crystal  space group  system  expt.  method  remark  result
Ca3PBr3  Pm-3m  -  -  PBEsol  -  lowest optical phonon at the zone centre (negative if imaginary) 37.56 cm⁻¹; mean electronic relative permittivity 5.224; mean lattice thermal conductivity at 300 K 1.715 W/(m K); mean lattice thermal conductivity at 300 K with a single isotope of each element 1.733 W/(m K); long-wavelength refractive index (mean over directions) 2.285; birefringence (extraordinary less ordinary index) 0.000
BaIr  R-3m  at 4 GPa  -  r²SCAN  -  volume 27.4 Å³/atom
mercury(II) molybdate (HgMoO₄)  C2/c, #15  -  -  r²SCAN0  -  theoretical smallest direct gap 4.821 eV
HfMoS₂Te₂  P3̄m1, #164  -  -  rVV10  -  lowest optical phonon at the zone centre (negative if imaginary) 30.35 cm⁻¹
CsKAuBi  Ama2, #40  -  -  PBEsol  -  bulk modulus 14 GPa
Se  C2/m  at 3 GPa  Se (P21/c) at ambient pressure: volume 28.47 Å³/atom (173 K, diffraction)  rVV10  doubtful: it relaxed to a cell whose proportions differ from the given one's by over 8%  volume 25.3 Å³/atom
Mg2LaCdP3  P63/mmc  on the lattice of Mg2LaZnP3  -  HSE06  without LO-TO splitting  top optical phonon 412 cm-1
CdRhNiTl  F4̄3m, #216  -  -  MACE-MPA-0 (machine-learned potential)  -  energy of formation 0.08 eV/atom
KLi₆AsO₆  R3̄m, #166  -  -  PBEsol  -  elastic constant C13 48.74 GPa; elastic constant C33 210.3 GPa; elastic constant C44 65.97 GPa; Poisson's ratio (Hill average) 0.253; longitudinal speed of sound in a polycrystal 7.414 km/s; transverse speed of sound in a polycrystal 4.266 km/s
RuCu8  I4/mmm  -  -  MACE-MPA-0 (machine-learned potential)  -  shear modulus (Hill average) 52.37 GPa; Young's modulus (Hill average) 140.2 GPa; elastic constant C11 233.8 GPa; elastic constant C12 77.52 GPa; elastic constant C13 129.0 GPa; elastic constant C33 166.6 GPa
Zr3PdAl3Si2  P-62m  -  -  vdW-DF3-opt1  -  volume 16.9 Å³/atom
SiSb₂Te₄  R3̄m, #166  -  -  rev-vdW-DF2  -  bulk modulus 37 GPa
NbRhAl₂  P4/mmm, #123  -  -  r²SCAN  -  energy of formation -0.77 eV/atom
CsAgAsCl₆  C2, #5  -  -  r²SCAN  -  density 2.880 g/cm³; mean distance to the nearest neighbour 2.515 Å; lattice constant a 7.080 Å; lattice constant b 11.45 Å; β of the conventional cell 94.01 °; mean distance from the Cs site to its 6 nearest neighbours 3.494 Å
WNbCSn  P-6m2  -  -  PBEsol  -  bulk modulus 192 GPa
GeBi₂SeTe₃  R3m, #160  +3.6% biaxial strain in the (11-20) plane  -  HSE06  -  theoretical band gap 0.19 eV